DFT results

Compound & Space group & Case & experimental value & Method & Result \\
\hline
Cr1 Cu1 S2 & R3m & under +3% of biaxial strain in the (0001) plane & Cr1 Cu1 S2 (R3m): band gap = 0.83 eV (nanostructure, UV-vis-NIR absorption); unstrained Cr1 Cu1 S2 (R3m): ordered moment = 2.37 μB (for Cr, by neutron diffraction) & HSE03 & computed widest gap near the Fermi level 1.001 eV; computed gap between filled and empty levels 1.001 eV; largest spin moment on one atom 3.052 μB \\
In1 N6 Sc2 Y3 & Pm & - & - & HSEsol & computed widest gap near the Fermi level 1.516 eV; computed gap between filled and empty levels 1.516 eV \\
ZnCo2S4 & I41/amd & P substituting for S, 1 in 16 & - & DFT-HSE06 & computed widest gap near the Fermi level 1.196 eV; computed gap between filled and empty levels 0.000 eV \\
Pt1 Se2 & - & neutral V_Se in a sheet, 36-atom cell & - & DFT-r2SCAN & computed widest gap near the Fermi level 0.782 eV; computed gap between filled and empty levels 0.782 eV \\